First-principles data

compound & symmetry & system & method & result & experiment \\
\hline
Ta-In-Sn compound Ta$_{6}$InSn & Pm-3, No. 200 & - & hybrid DFT (HSE06) & electronic density of states near the Fermi level (within about 0.2 eV) 0.939 states/eV per atom & - \\
Ta-Ti-Cu compound TaTiCu & P4/nmm, No. 129 & - & DFT (PBEsol) & volume 15 A^3/atom & - \\
Heusler MnNi$_{2}$Sb & Fm-3m, No. 225 & uniaxially strained by +1% along [001] & DFT (PBEsol) & total magnetic moment per atom 1.0 μB per atom & unstrained MnNi2Sb (Fm-3m): saturation moment per atom = 0.805 μB (low-temperature magnetization) \\
strontium zinc fluoride (Sr$_{2}$ZnF$_{6}$) & I4/mmm, No. 139 & - & DFT (PBEsol) & ΔE$_{f}$ -3.3 eV/atom & - \\